DFT results

Compound	Symmetry	Case	Functional	Average volume per atom [Å³/atom]	experiment
AuZnGe	F-43m	-	r2SCAN+SOC	18.6	-
BaRuIn$_{3}$	Pm$\bar{3}$m	-	SevenNet-0 (machine-learned potential)	29.0	-
Rb3KI4	Cmmm	-	WC	47.3	-
PtGe	P2$_{1}$3	-	DFT-PBEsol	16.1	PtGe (Pnma): volume 16.08 Å³/atom (diffraction)
CuTaSn	P6$_{3}$/mmc	-	DFT-r2SCAN	16.8	-
ordered Sn$_{0.4}$Si$_{0.6}$	Imm2	-	DFT-PBEsol	25.3	-
TiTa2C3	C2/m	-	DFT-HSE06	10.7	-
ordered Ba$_{0.25}$Sr$_{0.75}$O	Pm$\bar{3}$m	-	SevenNet-0 (machine-learned potential)	18.9	-
damiaoite (PtIn$_{2}$)	-	+1.2% isotropic strain within the (111) plane	DFT-r2SCAN	22.1	unstrained PtIn2 (Fm-3m): volume 21.37 Å³/atom (diffraction)
Ba$_{2}$SnO$_{4}$	Pbam	-	r2SCAN+D3(BJ)	16.7	Ba2SnO4 (I4/mmm): volume 16.17 Å³/atom (diffraction)
Ca$_{2}$V$_{2}$O$_{7}$	C2/m	-	DFT-r2SCAN	14.7	-
TiTaMoRu$_{3}$	P3m1	-	DFT-HSE06	14.8	-
LaCu$_{2}$Zn$_{2}$	I4/mmm	+2% isotropic strain within the (110) plane	BEEF-vdW	19.3	-
ordered W$_{0.5}$Mo$_{0.5}$Te$_{2}$	P$\bar{6}$m2	-	rVV10	26.7	-
ordered Hf$_{0.5}$Ti$_{0.5}$Te$_{2}$	P2/m	P = 1.5 GPa	HSE06+D3(BJ)	25.4	-
Ga$_{2}$AlAsSb$_{2}$	I$\bar{4}$m2	-3% uniaxial deformation along [110]	DFT (LDA)	20.7	-
ScMo$_{5}$	C2/m	-0.75% isotropic strain within the (001) plane	SevenNet-0 (machine-learned potential)	17.0	-
TaSi$_{2}$C$_{3}$	P3m1	-1% uniaxial deformation along [0001]	DFT-HSE06	11.5	-
MnFe$_{2}$Ni$_{3}$	P4/mmm	-	DFT-r2SCAN	11.8	-
ordered LaIn$_{0.5}$Ga$_{0.5}$	P4/mmm	-	DFT-PBEsol	27.5	-
ScAlCO	P6$_{3}$mc	+1.6% uniaxial deformation along [1$\bar{1}$00]	PET-MAD-S 1.6 (machine-learned potential)	11.7	unstrained ScAlCO (R-3m): volume 11.55 Å³/atom (293 K, diffraction)
Ga$_{4}$AlN$_{4}$As	I$\bar{4}$m2	P = 20 GPa	DFT-PBEsol	11.7	-
Ga4AlNAs4	R3m	-	MACE-MPA-0 (machine-learned potential)	21.2	-
ScAuTe$_{2}$	R$\bar{3}$m	-	SevenNet-0 (machine-learned potential)	33.3	-
Nb$_{2}$W$_{5}$	R$\bar{3}$m	-	PET-MAD-S 1.6 (machine-learned potential)	16.5	-
LaLuV$_{2}$O$_{8}$	I$\bar{4}$m2	-	PET-MAD-S 1.6+D3(BJ) (machine-learned potential)	13.8	-
ordered Sc$_{0.25}$Ga$_{0.25}$Al$_{0.5}$N	Pmm2	+3% isotropic strain within the (001) plane	DFT-r2SCAN	11.8	-
WPtCuZn	F$\bar{4}$3m	-	DFT-HSE06	14.3	-
Ti$_{4}$W	I4/m	-	PET-OMat-S (machine-learned potential)	17.0	-
VNi$_{2}$Al$_{3}$	P4/mmm	-	PET-OMat-S (machine-learned potential)	12.8	-
zircon-type LaVO$_{4}$	-	P = 1.5 GPa	DFT-PBEsol	14.7	LaVO4 (P21/c) at ambient pressure: volume 13.91 Å³/atom (diffraction)
Ge$_{3}$Si$_{6}$C	Cm	-	r2SCAN+rVV10	18.7	-